Compound & Space group & System & lab value & Functional & Result \\
\hline
alpha-quartz germanium oxide & - & under biaxial strain of +1.5% in the (0001) plane & unstrained GeO2 (P42/mnm): electronic permittivity 4.1 (in the basal plane); unstrained GeO2 (crystalline, 4-coordinated Ge, P3121): refractive index 1.708 (at 589 nm, mean over crystal directions if anisotropic); unstrained GeO2 (hexagonal, P3121): size of the birefringence 0.04 & r²SCAN+D3(BJ) & lowest zone-center optical phonon frequency (negative if imaginary) 118.2 1/cm; mean high-frequency relative permittivity 2.940; polarization-averaged long-wavelength refractive index 1.715; birefringence Δn (n$_{e}$ − n$_{o}$) 0.021 \\
BeZnGe2N4 & I-4 & at 1.5 GPa & - & GGA-PBEsol & lowest zone-center optical phonon frequency (negative if imaginary) 198.3 1/cm; mean high-frequency relative permittivity 5.739; polarization-averaged long-wavelength refractive index 2.396; birefringence Δn (n$_{e}$ − n$_{o}$) 0.030 \\
Cu2GaBS4 & I-4 & +3% uniaxial strain along [100] & - & LC-ωPBE & lowest zone-center optical phonon frequency (negative if imaginary) 87.50 1/cm \\
Ir2SnPb3 & Pn-3m & +1.5% shear strain between [001] and [110] & - & PET-OMAD-S+D3(BJ) (machine-learned potential) & lowest zone-center optical phonon frequency (negative if imaginary) 50.98 1/cm \\